Calculated properties

Calculations on Y₄Ag₂ZnGa in R3̄m, rhombohedral with r2SCAN yield a volume of 23.4 A^3/atom.
With N12, we obtain for Cd₃Hg₃S₂Se₄ in P3m1, trigonal a volume of 27.8 A^3/atom.
With LAK, we obtain for Li6PO5Cl in F-43m a volume of 10.7 A^3/atom.
Calculations on Cu₂GaFeO₄ in P6̄m2, hexagonal with PBEsol (remark: doubtful) yield a volume of 10.3 A^3/atom.
With PET-MAD-S 1.6 (machine-learned potential), we obtain for RaSb2O6 in P-31m (-1.5% biaxial strain in the (0001) plane) a volume of 16.2 A^3/atom.
With r2SCAN, we obtain for Zn₃S₂Se in P4̄m2, tetragonal a volume of 20.6 A^3/atom.
With PBEsol, we obtain for Ti₄Ru₆Bi₂SbAs in Cm, monoclinic (-1% biaxial strain in the (001) plane) a volume of 16.4 A^3/atom.
Calculations on Pb4CdS2Se3 in R-3m with PBEsol yield a volume of 26.0 A^3/atom.
With HSE06, we obtain for AuAg2Bi4 in C2/m a volume of 26.4 A^3/atom.
Calculations on SrFe₂Se₄ in I4/m, tetragonal (+0.8% biaxial strain in the (001) plane) with SevenNet-0 (machine-learned potential) yield a volume of 24.1 A^3/atom.
With SevenNet-l3i5 (machine-learned potential), we obtain for VW₃ in Immm, orthorhombic a volume of 15.5 A^3/atom.
With HSE06, we obtain for InGa2AlSb4 in I-4 a volume of 30.4 A^3/atom.
Calculations on GeSiO₃ in Pm3̄m, cubic with TM yield a volume of 9.2 A^3/atom.
With PBEsol, we obtain for Ca₄AgSnN₂ in Amm2, orthorhombic (+1.2% uniaxial strain along [001]) a volume of 20.8 A^3/atom.
Calculations on Ti₃In in P4/mmm, tetragonal with r2SCAN yield a volume of 18.1 A^3/atom.
With PBEsol, we obtain for Sc₂VAsO₈ in I4̄, tetragonal a volume of 10.3 A^3/atom.
Calculations on YRu in Pm3̄m, cubic (-0.75% uniaxial strain along [111]) with HSE06 yield a volume of 19.3 A^3/atom.
With MS1, we obtain for MnCo in Pm3̄m, cubic (+4.5% uniaxial strain along [001]) a volume of 11.5 A^3/atom.
Calculations on Na₂TcF₆ in P3̄m1, trigonal with r2SCAN yield a volume of 12.3 A^3/atom.
With CHGNet 0.3.0+D3(BJ) (machine-learned potential), we obtain for wolframite InTaO4 in P2/c a volume of 12.3 A^3/atom. As measured, InTaO4 (P2/c) has a volume of 11.98 Å³/atom (diffraction).
With r2SCAN, we obtain for Ba₃Mg₂Cu₂Bi₄ in P3̄m1, trigonal (-2% biaxial strain in the (0001) plane) a volume of 31.4 A^3/atom.
With rev-vdW-DF2, we obtain for VMoS₂Te₂ in R3m, rhombohedral a volume of 21.3 A^3/atom.
Calculations on Cr3Si in Pm-3n with AM05 yield a volume of 11.0 A^3/atom. Measurements on Cr3Si (Pm-3n) find a volume of 11.81 Å³/atom (diffraction).
Calculations on Sn₄HgSe₅ in I4/mmm, tetragonal with PET-OMat-S (machine-learned potential) yield a volume of 27.2 A^3/atom.